{"compound": "calcite-type AlBO3", "method": "Boltzmann equation in r2SCAN+rVV10", "Wigner coherence term as a fraction of the total lattice thermal conductivity at 300 K (r2SCAN, Boltzmann transport) [%]": 0.85, "ratio of largest to smallest principal lattice thermal conductivity at 300 K from the phonon Boltzmann equation at the r²SCAN level": 1.07, "lowest principal lattice thermal conductivity at 300 K from the phonon Boltzmann equation with r2SCAN force constants [W/(m K)]": 45.33, "mean ratio of phonon line width to phonon frequency at 300 K (DFT-BTE, r2SCAN) [%]": 0.51, "average κ_lat (r2SCAN+vdW, 300 K) [W/(m K)]": 47.4}
{"compound": "Mg4Ti3O10", "space_group": "Pbca, No. 61", "method": "Boltzmann equation in r2SCAN", "Wigner coherence term as a fraction of the total lattice thermal conductivity at 300 K (r2SCAN, Boltzmann transport) [%]": 48.06, "mean phonon Γ/ω (r2SCAN, 300 K) [%]": 4.0}
{"compound": "pyrite-type CdO2", "method": "Boltzmann equation in r2SCAN", "Wigner coherence term as a fraction of the total lattice thermal conductivity at 300 K (r2SCAN, Boltzmann transport) [%]": 3.00, "ratio of largest to smallest principal lattice thermal conductivity at 300 K from the phonon Boltzmann equation at the r²SCAN level": 1.00, "lowest principal lattice thermal conductivity at 300 K from the phonon Boltzmann equation with r2SCAN force constants [W/(m K)]": 9.78, "mean ratio of phonon line width to phonon frequency at 300 K (DFT-BTE, r2SCAN) [%]": 1.90, "r2SCAN direction-averaged lattice thermal conductivity κL at 300 K [W/(m K)]": 9.8}
{"compound": "α-Zn2V2O7", "method": "Boltzmann equation in r2SCAN", "Wigner coherence term as a fraction of the total lattice thermal conductivity at 300 K (r2SCAN, Boltzmann transport) [%]": 23.43, "ratio of largest to smallest principal lattice thermal conductivity at 300 K from the phonon Boltzmann equation at the r²SCAN level": 1.34, "lowest principal lattice thermal conductivity at 300 K from the phonon Boltzmann equation with r2SCAN force constants [W/(m K)]": 2.06, "mean ratio of phonon line width to phonon frequency at 300 K (DFT-BTE, r2SCAN) [%]": 4.23, "lattice thermal conductivity (κxx + κyy + κzz)/3 at 300 K (r2SCAN, BTE) [W/(m K)]": 2.40}
{"compound": "RaCa2O3", "space_group": "P-3m1, No. 164", "method": "Boltzmann equation in r2SCAN", "Wigner coherence term as a fraction of the total lattice thermal conductivity at 300 K (r2SCAN, Boltzmann transport) [%]": 10.94, "ratio of largest to smallest principal lattice thermal conductivity at 300 K from the phonon Boltzmann equation at the r²SCAN level": 1.37, "smallest principal value of the lattice thermal conductivity tensor at 300 K calculated with the r²SCAN functional [W/(m K)]": 2.34, "mean ratio of phonon line width to phonon frequency at 300 K (DFT-BTE, r2SCAN) [%]": 4.85, "lattice thermal conductivity (κxx + κyy + κzz)/3 at 300 K (r2SCAN, BTE) [W/(m K)]": 2.92}
{"compound": "BaZnOTe", "space_group": "P6_3mc, No. 186", "method": "Boltzmann equation in r2SCAN", "Wigner coherence term as a fraction of the total lattice thermal conductivity at 300 K (r2SCAN, Boltzmann transport) [%]": 1.30, "ratio of largest to smallest principal lattice thermal conductivity at 300 K from the phonon Boltzmann equation at the r²SCAN level": 2.38, "lowest principal lattice thermal conductivity at 300 K from the phonon Boltzmann equation with r2SCAN force constants [W/(m K)]": 2.25, "mean ratio of phonon line width to phonon frequency at 300 K (DFT-BTE, r2SCAN) [%]": 2.04, "r2SCAN direction-averaged lattice thermal conductivity κL at 300 K [W/(m K)]": 4.3}
{"compound": "half-Heusler NbCoSn", "method": "Boltzmann equation in r2SCAN", "Wigner coherence term as a fraction of the total lattice thermal conductivity at 300 K (r2SCAN, Boltzmann transport) [%]": 0.53, "ratio of largest to smallest principal lattice thermal conductivity at 300 K from the phonon Boltzmann equation at the r²SCAN level": 1.00, "lowest principal lattice thermal conductivity at 300 K from the phonon Boltzmann equation with r2SCAN force constants [W/(m K)]": 22.62, "mean ratio of phonon line width to phonon frequency at 300 K (DFT-BTE, r2SCAN) [%]": 0.57, "lattice thermal conductivity (κxx + κyy + κzz)/3 at 300 K (r2SCAN, BTE) [W/(m K)]": 22.62, "expt.": "thermal conductivity 9.8 W/(m K) (polycrystal, 323 K, less the electrons' part, laser flash)"}
{"compound": "chalcopyrite CdGeAs2", "space_group": "I-42d", "method": "Boltzmann equation in r2SCAN+rVV10", "Wigner coherence term as a fraction of the total lattice thermal conductivity at 300 K (r2SCAN, Boltzmann transport) [%]": 1.70, "ratio of largest to smallest principal lattice thermal conductivity at 300 K from the phonon Boltzmann equation at the r²SCAN level": 1.00, "lowest principal lattice thermal conductivity at 300 K from the phonon Boltzmann equation with r2SCAN force constants [W/(m K)]": 7.04, "mean ratio of phonon line width to phonon frequency at 300 K (DFT-BTE, r2SCAN) [%]": 1.33, "average κ_lat (r2SCAN+vdW, 300 K) [W/(m K)]": 7.05, "expt.": "thermal conductivity 4.18 W/(m K) (alternative value 6.69)"}
{"compound": "BaInGeF", "space_group": "P4/nmm, No. 129", "method": "Boltzmann equation in r2SCAN", "Wigner coherence term as a fraction of the total lattice thermal conductivity at 300 K (r2SCAN, Boltzmann transport) [%]": 2.96, "mean ratio of phonon line width to phonon frequency at 300 K (DFT-BTE, r2SCAN) [%]": 2.43}
{"compound": "Mg4ZnSe5", "space_group": "R3m, No. 160", "method": "Boltzmann equation in r2SCAN", "Wigner coherence term as a fraction of the total lattice thermal conductivity at 300 K (r2SCAN, Boltzmann transport) [%]": 0.91, "ratio of largest to smallest principal lattice thermal conductivity at 300 K from the phonon Boltzmann equation at the r²SCAN level": 1.42, "lowest principal lattice thermal conductivity at 300 K from the phonon Boltzmann equation with r2SCAN force constants [W/(m K)]": 10.95, "mean ratio of phonon line width to phonon frequency at 300 K (DFT-BTE, r2SCAN) [%]": 0.76, "lattice thermal conductivity (κxx + κyy + κzz)/3 at 300 K (r2SCAN, BTE) [W/(m K)]": 14.01}
{"compound": "Bi4O7", "space_group": "P-1, No. 2", "method": "Boltzmann equation in r2SCAN", "Wigner coherence term as a fraction of the total lattice thermal conductivity at 300 K (r2SCAN, Boltzmann transport) [%]": 43.16, "maximum-to-minimum directional phonon thermal conductivity ratio at 300 K from the r²SCAN functional": 1.67, "smallest principal value of the lattice thermal conductivity tensor at 300 K calculated with the r²SCAN functional [W/(m K)]": 0.85, "mean phonon Γ/ω (r2SCAN, 300 K) [%]": 6.2, "lattice thermal conductivity (κxx + κyy + κzz)/3 at 300 K (r2SCAN, BTE) [W/(m K)]": 1.14}
{"compound": "wurtzite AlN", "method": "Boltzmann equation in r2SCAN", "Wigner coherence term as a fraction of the total lattice thermal conductivity at 300 K (r2SCAN, Boltzmann transport) [%]": 0.00, "ratio of largest to smallest principal lattice thermal conductivity at 300 K from the phonon Boltzmann equation at the r²SCAN level": 1.12, "lowest principal lattice thermal conductivity at 300 K from the phonon Boltzmann equation with r2SCAN force constants [W/(m K)]": 311.57, "mean ratio of phonon line width to phonon frequency at 300 K (DFT-BTE, r2SCAN) [%]": 0.20, "r2SCAN direction-averaged lattice thermal conductivity κL at 300 K [W/(m K)]": 336.94, "expt.": "thermal conductivity 170 W/(m K) (packaging ceramic)"}
{"compound": "ZrGe2O6", "space_group": "P-31m, No. 162", "method": "Boltzmann equation in r2SCAN", "Wigner coherence term as a fraction of the total lattice thermal conductivity at 300 K (r2SCAN, Boltzmann transport) [%]": 2.55, "ratio of largest to smallest principal lattice thermal conductivity at 300 K from the phonon Boltzmann equation at the r²SCAN level": 1.12, "lowest principal lattice thermal conductivity at 300 K from the phonon Boltzmann equation with r2SCAN force constants [W/(m K)]": 15.90, "mean phonon Γ/ω (r2SCAN, 300 K) [%]": 1.2, "r2SCAN direction-averaged lattice thermal conductivity κL at 300 K [W/(m K)]": 17.13}
{"compound": "FeSbSe", "space_group": "P2_1/c, No. 14", "method": "Boltzmann equation in r2SCAN+rVV10", "Wigner coherence term as a fraction of the total lattice thermal conductivity at 300 K (r2SCAN, Boltzmann transport) [%]": 0.62, "ratio of largest to smallest principal lattice thermal conductivity at 300 K from the phonon Boltzmann equation at the r²SCAN level": 1.08, "lowest principal lattice thermal conductivity at 300 K from the phonon Boltzmann equation with r2SCAN force constants [W/(m K)]": 16.74, "mean ratio of phonon line width to phonon frequency at 300 K (DFT-BTE, r2SCAN) [%]": 0.37, "lattice thermal conductivity (κxx + κyy + κzz)/3 at 300 K (r2SCAN, BTE) [W/(m K)]": 17.25}
{"compound": "Ca5Ge3F", "space_group": "I4/mcm", "method": "Boltzmann equation in r2SCAN", "Wigner coherence term as a fraction of the total lattice thermal conductivity at 300 K (r2SCAN, Boltzmann transport) [%]": 11.38, "mean phonon Γ/ω (r2SCAN, 300 K) [%]": 2.7}
{"compound": "PdTe", "space_group": "P42/mmc", "method": "Boltzmann equation in r2SCAN", "Wigner coherence term as a fraction of the total lattice thermal conductivity at 300 K (r2SCAN, Boltzmann transport) [%]": 0.86, "mean ratio of phonon line width to phonon frequency at 300 K (DFT-BTE, r2SCAN) [%]": 1.09}